orthorhombic LaNiC2 (space group Amm2) | LAK | mean atomic volume 14.5 Å³ per atom
orthorhombic Ba3GeS5 (space group Pnma) | MS2 | mean atomic volume 27.7 Å³ per atom; vs lab value: volume 27.49 Å³/atom (296 K, diffraction)
EuCdGeS4 (space group Ama2) | PBE | mean atomic volume 24.5 Å³ per atom
K3Ta2AsSe11 (space group Cc) | PBE | mean atomic volume 30.1 Å³ per atom; vs lab value: volume 27.78 Å³/atom (diffraction)
delafossite CuAlO2 (space group R-3m) | r2SCANh | mean atomic volume 9.8 Å³ per atom; vs lab value: volume 10.04 Å³/atom (diffraction)
tetragonal Sm2Ti2O5S2 (space group I4/mmm) | HSE06 | mean atomic volume 15.2 Å³ per atom; vs lab value: volume 15.22 Å³/atom (diffraction)
tetragonal PtS | PBEsol | mean atomic volume 18.3 Å³ per atom; vs lab value: volume 18.36 Å³/atom (diffraction)
Tl4CdI6 (space group P4/mnc) | MS2 | mean atomic volume 37.2 Å³ per atom; vs lab value: volume 37.19 Å³/atom (293 K, diffraction)
tetragonal LiLuF4 (space group I4_1/a) | AM05 | mean atomic volume 11.7 Å³ per atom
B2 LaMg (space group Pm-3m) | PBE | mean atomic volume 31.2 Å³ per atom; vs lab value: volume 31.05 Å³/atom (diffraction)
L21 Ni2VGa | PBE | mean atomic volume 12.2 Å³ per atom; vs lab value: volume 12.23 Å³/atom (diffraction)
monoclinic MnPS3 (space group C2/m) | PBEsol | mean atomic volume 20.1 Å³ per atom
black orthorhombic CsPbI3 | r2SCAN | mean atomic volume 48.8 Å³ per atom; vs lab value: volume 47.46 Å³/atom (295 K, diffraction)
β-FeSi2 | HSE06 | mean atomic volume 12.1 Å³ per atom; vs lab value: volume 12.54 Å³/atom (diffraction)
rhombohedral TlBiS2 (space group R-3m) | HSEsol | mean atomic volume 26.2 Å³ per atom; vs lab value: volume 26.59 Å³/atom (295 K, diffraction)
B1 LaN | optB88-vdW | mean atomic volume 18.6 Å³ per atom; vs lab value: volume 18.30 Å³/atom (diffraction)
tetragonal Zn3P2S8 (space group P-4n2) | rVV10 | mean atomic volume 21.7 Å³ per atom; vs lab value: volume 21.31 Å³/atom (diffraction)
orthorhombic RbPSe6 (space group Pca2_1) | MS2 | mean atomic volume 30.0 Å³ per atom; vs lab value: volume 28.92 Å³/atom (293 K, diffraction)
MgCr2O4 (space group Cmcm) | PBE | mean atomic volume 9.5 Å³ per atom; vs lab value: MgCr2O4 (Fd-3m): volume 10.32 Å³/atom (293 K, diffraction)
C15 YAl2 | B3LYP | mean atomic volume 20.6 Å³ per atom
monoclinic B4C (space group Cm) | revPBE+D3 | mean atomic volume 7.1 Å³ per atom
spinel Sn3N4 (space group Fd-3m) | PBEsol, at 300 K with vibrations, on the crystal relaxed again in that | mean atomic volume 13.3 Å³ per atom
monoclinic TaCl5 (space group C2/m) | HSE06+D3 | mean atomic volume 26.1 Å³ per atom; vs lab value: volume 26.38 Å³/atom (193 K, diffraction)
monoclinic LiV3O8 (space group P2_1/m) | optB86b-vdW | mean atomic volume 11.2 Å³ per atom; vs lab value: volume 11.48 Å³/atom (diffraction)
chalcopyrite AgGaTe2 | r2SCAN+rVV10 | mean atomic volume 30.1 Å³ per atom; vs lab value: volume 29.51 Å³/atom (diffraction)
orthorhombic Ru2Si3 (space group Pbcn) | OFR2 | mean atomic volume 13.7 Å³ per atom; vs lab value: volume 13.45 Å³/atom (diffraction)
zircon-type ZrSiO4 | vdW-DF-cx | mean atomic volume 11.0 Å³ per atom; vs lab value: volume 10.94 Å³/atom (diffraction)
rhombohedral Bi2Se3 (space group R-3m) | HSE06+D3 | mean atomic volume 27.2 Å³ per atom; vs lab value: volume 28.38 Å³/atom (diffraction)
AlB2-type HoB2 | BEEF-vdW | mean atomic volume 11.9 Å³ per atom; vs lab value: volume 11.85 Å³/atom (diffraction)
orthorhombic CsLiSO4 (space group Pnma) | r2SCAN+rVV10 | mean atomic volume 15.7 Å³ per atom; vs lab value: volume 16.19 Å³/atom (diffraction)
WOCl4 (space group I4) | LDA | mean atomic volume 21.2 Å³ per atom; vs lab value: volume 23.94 Å³/atom (diffraction)
monoclinic Li2In2GeSe6 (space group Cc) | B3LYP | mean atomic volume 28.4 Å³ per atom; vs lab value: volume 25.68 Å³/atom (296 K, diffraction)